Q: What does r2SCAN give for Mn3Co3Pt2 (P4mm, #99) (+2% biaxial strain in the (001) plane) (remark: not the ground state)?
A: The volume is 13.6 Å³ per atom.

Q: What does PBE give for RbCuAlN2 (P-4m2, #115) (-1% biaxial strain in the (001) plane)?
A: The volume is 17.0 Å³ per atom.

Q: What does PET-OMat-S (machine-learned potential) give for Ru3Rh (Pm-3m, #221)?
A: The volume is 13.8 Å³ per atom.

Q: What does PET-MAD-S 1.6 (machine-learned potential) give for Pb3Sn2Se5 (C2/m, #12)?
A: The volume is 28.8 Å³ per atom.

Measurements on Ru (P63/mmc) find a volume of 13.57 Å³/atom (diffraction).
Q: What does GFN1-xTB (tight binding) give for hcp Ru (P63/mmc)?
A: The volume is 14.1 Å³ per atom.

Q: What does PBEsol give for ordered In0.4Ga0.6N (R3m, #160) (-1% biaxial strain in the (0001) plane)?
A: The volume is 12.8 Å³ per atom.

Q: What does PET-OMAD-S (machine-learned potential) give for ordered Al0.5Ga0.5P (P-4m2, #115)?
A: The volume is 20.3 Å³ per atom.

Q: What does PET-MAD-S 1.6 (machine-learned potential) give for NbPdGe (P4/nmm, #129)?
A: The volume is 16.6 Å³ per atom.

Q: What does PBEsol give for HfW2N3 (P2/m, #10)?
A: The volume is 10.5 Å³ per atom.

Task: estimate the PBE result for IrNi3Ge2Si2 (Pm, #6).
Answer: volume 13.7 Å³ per atom

Q: What does EAM (force field) give for MgAl (P4/mmm, #123)?
A: The volume is 18.9 Å³ per atom.

Task: estimate the SevenNet-l3i5 (machine-learned potential) result for Ni4Cd3Si3 (Pm) (+2.4% biaxial strain in the (100) plane).
Answer: volume 15.4 Å³ per atom